Q: What does r2SCAN+U give for KCrF6 in R-3?
A: The theoretical density is 3.09 g cm⁻³ and the formation energy with respect to competing phases is -51 meV per atom.

When BaYAgSe3 (Cmcm) is measured, the volume is 26.36 Å³/atom (diffraction).
Q: What does r2SCAN+rVV10 give for BaYAgSe3 in Cmcm?
A: The V/N is 26.7 Å^3/atom.

Q: What does r²SCAN give for lithium monophosphide in P2₁/c?
A: The E_f is -0.61 eV/atom.

Q: What does r²SCAN give for the (0001) surface of RbNi2In9 in P6/mmm (no spin)?
A: The surface energy per unit area is 0.53 J/m2.

Q: What does r²SCAN give for a (111) slab of Heusler FeCo₂Ge?
A: The surface energy per unit area is 2.36 J/m2.

Q: What does derived from the RPA on the spins' coupling (on r2SCAN+U's orbitals) give for MnZnS₂ in P3m1?
A: The ΔE_RPA = E(FM) − E(lowest antiparallel order) is 71 meV per magnetic atom.

Q: What does HSE06 give for SnPb₂SrTe₄ in P4/mmm?
A: The computed lowest direct bandgap is 1.23 eV.

Q: What does r²SCAN give for AlCo₂Ge in Fm-3m?
A: The E_f is -0.27 eV/atom.

Task: estimate the r²SCAN result for V₂LiN₃ in C2/m (remark: the magnetic order is undecided).
Answer: largest atomic magnetic moment 0.33 Bohr magnetons, μ_0M_s 0.10 T and magnitude of the spin polarization at the Fermi level 7 %

Q: What does r2SCAN+rVV10 give for Zn₂K₄Cs₂O₅ in P4₂/mnm (spin-unpolarized)?
A: The E_f is -1.47 eV/atom.

Q: What does PBEsol give for TiGeSi in Fdd2?
A: The magnetic moment is 0.00 μB per atom.

As measured, Na2O (Fm-3m) has a cohesive energy of 3.03 eV per atom (heats of formation). As measured, Na2O (fluorite, Fm-3m) has a density of 2.39 g/cm³ (X-ray).
Task: estimate the r²SCAN result for antifluorite disodium oxide (spin-unpolarized).
Answer: theoretical density 2.48 g cm⁻³ and E_coh per atom 3.02 eV/atom

Q: What does r2SCAN+rVV10 give for NaSbI₄ in C2/m?
A: The magnetic moment is 0.00 μB per atom.

Q: What does r2SCAN+rVV10 give for bismuth diselenide in C2/m?
A: The computed E_gap is 0.94 eV.

Task: estimate the r²SCAN result for Al₅Mn₆Ti in Immm.
Answer: magnetic moment 1.52 μB per atom

Q: What does r2SCAN+rVV10 give for a (0001) slab of AlB2-type Ga₂Ba?
A: The surface energy per unit area is 0.98 J/m2.

Q: What does r²SCAN give for In₁₂AuLa₄ in Im-3m?
A: The computed E_gap is 0.00 eV.

Q: What does r²SCAN give for MoTiB₂ in Amm2?
A: The K0 is 276 GPa.

Q: What does r²SCAN give for K₂SiN₂ in Ibam?
A: The E_f is -0.71 eV/atom.

Q: What does r²SCAN give for CuPtMg₄ in I422?
A: The V/N is 18.1 Å^3/atom.

Q: What does HSE06 give for magnesium aluminum oxide spinel?
A: The computed E_gap is 7.18 eV.

Task: estimate the PBEsol+DMFT at 600 K with a fixed double counting, paramagnetic result for Co3ZnGa2 in P6/mmm.
Answer: gap in the paramagnetic DMFT spectral function 0.0 eV, m*/m_band (DMFT) 1.94, Sommerfeld parameter γ per f.u. in dynamical mean-field theory (DMFT) 57.5 mJ/(mol K²), maximum DMFT instantaneous local moment √⟨m_z²⟩ 1.48 Bohr magnetons and maximum single-axis long-lived local moment of the paramagnetic phase from DMFT 0.60 Bohr magnetons

Task: estimate the r²SCAN result for a (001) slab of Sr₂OCN₂ in Pnma.
Answer: surface energy per unit area 0.67 J/m2

Task: estimate the r2SCAN, Reuss's bound at 300 K result for ε-titanium monoxide.
Answer: BR (300 K, r2SCAN) 223.7 GPa

Task: estimate the PBEsol+DMFT at 600 K with a fixed double counting result for CoAsP in P2₁/c.
Answer: magnetic-ion contribution to the states at the poorer edge of the DMFT gap (0 if there is no gap or a wide band sets it) 0.00 %

Task: estimate the r²SCAN result for RuMnAs in P-62m.
Answer: largest atomic magnetic moment 3.90 Bohr magnetons, magnitude of the spin polarization at the Fermi level 50 % and energy of the lowest non-ferromagnetic order relative to the ferromagnetic state 37 meV per magnetic atom

Task: estimate the PBEsol result for a (103) slab of Fe₂YSi₂ in I4/mmm (spin-unpolarized).
Answer: surface energy per unit area 2.11 J/m2

As measured, BP (zinc blende, F-43m) has a band gap of 2.0 eV.
Q: What does HSE06 give for wurtzite boron phosphide?
A: The computed E_gap is 1.70 eV.

Task: estimate the the RPA on formation and cohesion (on r2SCAN's orbitals) result for NaI₃O₈ in P-4.
Answer: atomisation energy per atom within the random phase approximation (RPA) 2.55 eV/atom and RPA energy of formation ΔEf -0.53 eV/atom

Task: estimate the PBEsol+DMFT at 600 K, paramagnetic result for double perovskite WFeCa₂O₆ in P2₁/c.
Answer: maximum DMFT instantaneous local moment √⟨m_z²⟩ 3.85 Bohr magnetons, maximum single-axis long-lived local moment of the paramagnetic phase from DMFT 3.82 Bohr magnetons and paramagnetic bandgap Eg calculated with DMFT 1.4 eV

Q: What does r²SCAN give for a (121) slab of Pd₄MgH₄ in I4/m (alt. termination)?
A: The surface energy per unit area is 0.88 J/m2.

Task: estimate the r2SCAN+U result for alpha-Cu3V2O8 in P-1.
Answer: magnetic moment 0.00 μB per atom